Experiment gives ZnO (P63mc) an ionisation energy of 7.7 eV (hole-blocking layer, quoted as HOMO level). According to HSE06@PBE, the (110) surface plane of ZnO (F4̄3m) (8.0 Å film) has an IP of 7.4 eV.
At the DFT-PBEsol level, a film with its surfaces parallel to the (0001) planes of SiO₂ (about 9 Å thick, with Se for the outermost O) shows an IP of 6.5 eV.
As measured, the (111) surface of Cu2O (Pn-3m) has an ionisation energy of 5.54 eV (cuprite, simple cubic, (111) face, 300 K, photoemission with 6 eV laser light). At the DFT-PBEsol level, the (111) surface plane of Cu₂O (Pn3̄m) (4.9 Å film) shows an IP of 5.2 eV.
According to DFT (LDA), a sheet of 3R-MoSe2 (R3m) (3 layers) (remark: doubtful) has an IP of 5.0 eV.
According to DFT (r2SCAN), the (010) surface plane of PbAu₂BaO₄ (C2/m) (9.5 Å film) has an IP of 4.8 eV.
According to rVV10, a freestanding sheet of InBiI₂Br₄ (P1) (1 layer) has an IP of 6.8 eV.
According to PBE+D3(BJ), a freestanding sheet of WSeTe (P6₃mc) (1 layer) (remark: doubtful) has an IP of 4.6 eV.
According to PBE+D3(BJ), the (100) surface plane of KC (Immm) (7.0 Å film) has an IP of 3.8 eV.
At the PBE+D3(BJ) level, a freestanding sheet of CdI₂ (R3m) (2 layers) shows an IP of 6.3 eV.
At the r2SCAN+D3(BJ) level, a freestanding sheet of GaInSeTe (R3m) (1 layer) (remark: doubtful) shows an IP of 5.2 eV.
According to DFT-PBEsol, the (112̄0) surface plane of ZnGeN₂ (R3m) (8.1 Å film) has an IP of 5.6 eV.
According to DFT (LDA), the (112̄0) surface plane of AlGa₃PAs₃ (R3m) (6.0 Å film) has an IP of 5.3 eV.
According to r2SCAN+D3(BJ), the (001) surface plane of Al₂Ga₂GeO₈ (C2/m) (7.6 Å film) has an IP of 7.0 eV.
At the PW91 level, the (100) surface plane of beta-Ga₂O₃ (C2/m) (6.0 Å film) shows an IP of 7.1 eV.
At the r2SCAN+D3(BJ) level, the (001) surface plane of PbF₂ (P4₁2₁2) (12.1 Å film) shows an IP of 6.8 eV.
According to LAK, the (010) surface of BiSbSeTe2 (Cm) (6.4 Å film) has an IP of 4.6 eV.
At the DFT (LDA) level, a freestanding sheet of BiSbSTe₂ (R3m) (1 layer) (remark: doubtful) shows an IP of 5.4 eV.
At the DFT-PBE level, the point defect Se_Ga⁰ (next to 1 Al, 2 S and 1 Se) in a sheet of Ga₅AlSe₃S₃ (36-atom cell) (remark: doubtful) shows an IP of 5.6 eV.
According to vdW-DF2, a freestanding sheet of ordered W₀.₅Mo₀.₅Te₂ (Cm) (1 layer) has an IP of 5.1 eV.
At the BLYP+D3(BJ) level, a film with its surfaces parallel to the (110) planes of AlAs (about 10 Å thick, with P for the outermost As) shows an IP of 5.0 eV.
At the RPBE level, a freestanding sheet of Al₄TeSeS₂ (remark: doubtful) shows an IP of 5.2 eV.
At the DFT-PBE level, the (101̄0) surface plane of 4H-SiC (5.4 Å film, hydrogen-capped) shows an IP of 5.1 eV.
At the PBE0@PBE level, the (112̄0) surface plane of ordered Mg₀.₅Zn₀.₅Te (R3m) (8.8 Å film) shows an IP of 6.4 eV.
According to r2SCAN+D3(BJ), the (10-10) surface of ScInN2 (R-3m) (3.8 Å film) has an IP of 4.4 eV.
At the DFT (r2SCAN) level, a film with its surfaces parallel to the (101̄1) planes of Zn₂CaSb₂ (about 14 Å thick, with Sn for the outermost Zn) shows an IP of 3.9 eV.
At the DFT-PBE level, the (010) surface plane of ordered Ga₀.₆Al₀.₄P (Cm) (7.7 Å film) shows an IP of 5.5 eV.
According to DFT (LDA), a sheet of WMoS4 (Pmma) (2 layers) has an IP of 5.4 eV.
According to rSCAN, the (112̄0) surface plane of GaSrSiH (P3m1) (4.2 Å film) has an IP of 4.0 eV.
At the DFT-PBE level, the (010) surface plane of ordered Sn₀.₅Ge₀.₅O₂ (P2₁/c) (9.8 Å film) shows an IP of 7.5 eV.
According to DFT (LDA), the (112̄0) surface plane of ordered InP₀.₅As₀.₅ (P3m1) (8.4 Å film) has an IP of 5.4 eV.
At the DFT (r2SCAN) level, the (111) surface of diamond cubic Si (Fd-3m) (18.9 Å film, hydrogen-capped) shows an IP of 4.9 eV.
According to DFT-PBE, the (101̄0) surface plane of wurtzite Si₀.₅Ge₀.₅ (10.2 Å film, hydrogen-capped) has an IP of 4.4 eV.